formula & space group & system & functional & remark & result & lab value \\
\hline
Cu2GaInS4 & I-4 & - & PET-MAD-S 1.6 (machine-learned potential) & - & formation energy -0.7 eV/atom & - \\
copper cobalt tin selenide & Fmm2 & - & PBEsol & - & longest center-to-vertex distance in the Sn coordination polyhedron 2.636 Å & - \\
N4NbTi2Zr & Cmmm & - & TPSS & - & DOS within ~0.2 eV of E_F 0.411 states/eV per atom & - \\
InGaAlP3 & Cm & - & r2SCAN & - & average volume per atom 22 Å³ per atom & - \\
SiO2 & Pna21 & - & PBE0 & - & calculated band gap E_g 8.2 eV & SiO2 (phase not stated): band gap 9.0 eV (300 K) \\
zinc blende mercuric selenide & F-43m & +3% biaxial strain parallel to (001) & PBE & without LO-TO splitting & highest phonon wavenumber at q = 0 (without LO–TO splitting) 113 cm⁻¹ & unstrained HgSe (F-43m): highest zone-centre phonon 133 cm⁻¹ (90 K, Raman scattering) \\
Pt7CoGeSn3 & Pm & - & PBE & - & average volume per atom 17 Å³ per atom & - \\
BaBiLi & P-62m & +2% uniaxial deformation along [0001] & PBE & - & energy relative to the unstrained structure 1.686 meV/atom; tension-positive uniaxial stress 0.842 GPa & - \\
LiSnSr & P63/mmc & +1% biaxial strain parallel to (0001) & LDA & doubtful & DOS within ~0.4 eV of E_F 0.215 states/eV per atom & - \\
Al7GaP8 & Pm & +1% uniaxial deformation along [010] & r2SCAN & - & longest center-to-vertex distance in the Ga coordination polyhedron 2.377 Å; mean lateral strain ε_lat -0.243 % & - \\
N2O6Zn & Pa-3 & -1.5% uniaxial deformation along [111] & PET-MAD-S 1.6+D3(BJ) (machine-learned potential) & - & energy relative to the unstrained structure 0.442 meV/atom; tension-positive uniaxial stress -0.814 GPa & - \\
PbFCl-type zirconium oxysulfide & - & - & r2SCAN & - & m_h* (harmonic average over directions) 0.498 m₀ & - \\
AgCl2Rb & P-3m1 & - & r2SCAN & - & formation energy -1.4 eV/atom & - \\
O6PbSr2Zr & Fm-3m & - & HSE06@PBE & - & calculated band gap E_g 4.4 eV & - \\
Ag2SeTe & R-3m & - & PBE & - & formation energy 0.0 eV/atom & - \\
MoRu6W & P-6m2 & - & PBEsol & - & C33 640.4 GPa; C44 187.4 GPa & - \\